First-principles data

Formula & Symmetry & Functional & Result & lab value \\
\hline
schafarzikite (FeSb2O4) & - & r2SCAN+U+rVV10 & maximum magnetic moment on an individual atom 3.46 μ_B; spontaneous magnetization 0.00 T; min(E_non-FM) − E_FM -18 meV per magnetic atom & ordered moment = 3.8 μB (for Fe, roughly, at 4.2 K, by neutron diffraction, on a powder) \\
TaFeAl2 & P-3m1 & r²SCAN & maximum magnetic moment on an individual atom 2.83 μ_B; spontaneous magnetization 0.51 T; abs((N_↑ − N_↓)/(N_↑ + N_↓)) at E_F 21 %; min(E_non-FM) − E_FM 7 meV per magnetic atom & - \\
Sr2FeRuO6 & C2/m & r2SCAN+U & maximum magnetic moment on an individual atom 3.92 μ_B; spontaneous magnetization 0.00 T; min(E_non-FM) − E_FM -68 meV per magnetic atom & - \\
LuFeC & P42/mmc & r²SCAN & maximum magnetic moment on an individual atom 1.84 μ_B; spontaneous magnetization 0.00 T; abs((N_↑ − N_↓)/(N_↑ + N_↓)) at E_F 0.00 %; min(E_non-FM) − E_FM -190 meV per magnetic atom & - \\